Computed values

ZnSnN2 in #187, neutral vacancy on the nitrogen sublattice (VN) (next to 2 Sn and 3 Zn), 32-atom simulation cell / PBEsol / mean radial displacement of the defect's first coordination shell (positive outward) 0.048 angstrom / largest atomic shift in the host crystal 0.797 angstrom
C, nitrogen at a substitutional site (NC) in a sheet, substitution level 1/32 / PBE (remark: doubtful: the moment doesn't fit the electron count, so bands are partly filled on this k-mesh) / net magnetic moment of the simulation cell (spin only) 0.555 Bohr magnetons / largest local spin magnetic moment μ_spin 0.055 Bohr magnetons
LiCuO2 in #12, (100) slab, 10.0 Å thick / HSEsol / calculated direct gap Eg,dir 2.489 eV
CaCo2As2, slab model of the (101) surface, ca. 11 Å thick, in the ordered crystal's own setting, outermost As sites occupied by Sb / PBE (remark: doubtful: the cell isn't fully relaxed) / electronic density of states near the Fermi level (within about 0.2 eV) 0.802 states/eV per atom / spin polarization near EF -9.72 % / largest local spin magnetic moment μ_spin 0.544 Bohr magnetons
CoNiAs2 in #164, (11-20) slab, 5.4 Å thick / PBEsol / WF 4.94 eV
MnReS4 in P-1, sheet, 2 layers / PBE+D3(BJ) (remark: doubtful) / ionization potential (IP) 5.66 eV
AlN in F-43m, (110) surface, 6.2 Å film / HSE06@PBE / ionization potential (IP) 6.68 eV; vs experiment: AlN (P63mc): ionisation energy 9.5 eV (air-exposed epitaxial film, unchanged after sputter and anneal, synchrotron ARUPS)
BiSbI6, freestanding sheet / PBE / ionization potential (IP) 6.35 eV
ordered Zr0.5Ti0.5O2 in #119, scandium substituting for titanium (ScTi), -1% (001) epitaxial strain, dopant fraction 1/5 / r2SCAN0 / calculated max. energy gap near EF 3.522 eV / calculated ε(lowest unoccupied) − ε(highest occupied) 1.482 eV / net magnetic moment of the simulation cell (spin only) 1 Bohr magnetons / largest local spin magnetic moment μ_spin 0.260 Bohr magnetons; vs experiment: undoped Zr0.5Ti0.5O2 (alloy, Pbcn): band gap 3.65 eV (diffuse reflectance at room temperature)
GeO2 in #182 / r2SCAN+rVV10 / electron band mass 0.45 m0
ordered TaBr2.5Cl1.5 in #8, neutral lithium interstitial (Li_{i}), 30-atom supercell, referenced to the pure elements / PBE+D3(BJ) / defect formation enthalpy ΔHf -1.86 eV
ordered Hf0.5Ti0.5O2 in #7, (010) slab, 10.0 Å thick / vdW-DF-cx / ionization potential (IP) 7.34 eV
Ca3Ag3AsP2 in #174 / PBEsol / ρ_calc 5.456 g/cm^3 / average nearest-neighbor distance 2.737 angstrom / cell parameter a 6.989 angstrom / c-axis lattice parameter 4.178 angstrom / average distance from As to its 9 nearest neighbors 2.895 angstrom / average distance from P to its 9 nearest neighbors 2.809 angstrom
Mo5As4 in I4/m, (110) surface, 20.3 Å film / r²SCAN / WF 4.19 eV
ordered Sc0.6In0.4N in #139, (110) slab, 9.1 Å thick / vdW-DF-C09 / electron affinity χ 3.33 eV
Ni in #225, (311) slab, 9.5 Å thick / LDA / total magnetic moment per atom 0.65 μB/atom
ferroelectric orthorhombic ZrO2 / HSE06@PBE / calculated bandgap 5.93 eV; vs experiment: ZrO2 (phase not stated): band gap 5.6 eV (nominal reported gap)
ordered Zr0.25Hf0.25Ti0.5O2 in #21 / r²SCAN (remark: doubtful: it includes the strain energy of another functional's geometry) / mixing energy relative to ZrTi3O8 and ZrHf3O8 in the C222 structure 14.09 meV per atom
SnSi2CGe2 in #44, (010) slab, 3.8 Å thick / LDA / electronic density of states near the Fermi level (within about 0.2 eV) 0.346 states/eV per atom
PtMo3Te5Se3 in #6 / PBE (remark: doubtful: it includes the strain energy of another functional's geometry) / formation energy per atom -0.26 eV/atom
Ti4CS in #119, (100) slab, 6.7 Å thick / PBEsol / WF 3.55 eV
CuCr2Se4 in #141, aluminum substituting for copper (AlCu), substitution level 1/4 / PBEsol / substitution energy -1.01 eV
wurtzite InN, (11-20) slab, 7.2 Å thick / HSEsol / electron affinity χ 4.79 eV; vs experiment: InN (P63mc): electron affinity 5.8 eV
Zn4HfSiO8 in I-4, neutral Hf interstitial, 28-atom cell / PBE / calculated max. energy gap near EF 0.887 eV / calculated ε(lowest unoccupied) − ε(highest occupied) 0.635 eV
Sc5InN6 in Cmmm, neutral Sc vacancy (site 1 of 3), 24-atom cell / PBEsol / mean radial displacement of the defect's first coordination shell (positive outward) 0.136 angstrom / largest atomic shift in the host crystal 0.175 angstrom
Nd2SbO2 in #139, (101) slab, 3.8 Å thick / PBE / largest local spin magnetic moment μ_spin 2.873 Bohr magnetons
Li3Ga2AlS5O in Cm / PBE+D3(BJ) (remark: doubtful: it includes the strain energy of another functional's geometry) / mixing energy relative to Li3Ga2AlO6 and Li3Ga2AlS6 in the C2/m structure 76.55 meV per atom
PtPdGeSi in #26, (010) slab, 6.1 Å thick / PBEsol / electronic density of states near the Fermi level (within about 0.2 eV) 0.452 states/eV per atom
IrAl3 in #221, manganese substituting for iridium (MnIr), substitution level 1/8 / PW91 / electronic density of states near the Fermi level (within about 0.4 eV) 0.338 states/eV per atom / spin polarization near EF -13.15 % / net magnetic moment of the simulation cell (spin only) 2.138 Bohr magnetons / largest local spin magnetic moment μ_spin 2.251 Bohr magnetons
CsRb3Cl2Br2 in I4/mmm / PBE+D3 (remark: doubtful) / harmonic mean of the directional hole effective masses 1.702 m0
Mg2CdZn3S3Se3 in #157 / PBE / average electronic part of the relative permittivity 5.782
AgCl in #71, neutral silver self-interstitial (Ag_{i}), (110)-oriented, in-plane biaxial strain of +3%, supercell size 32 atoms / GFN1-xTB (tight binding) / calculated max. energy gap near EF 1.294 eV / calculated ε(lowest unoccupied) − ε(highest occupied) 0.000 eV; vs experiment: undoped AgCl (Fm-3m): band gap 3.25 eV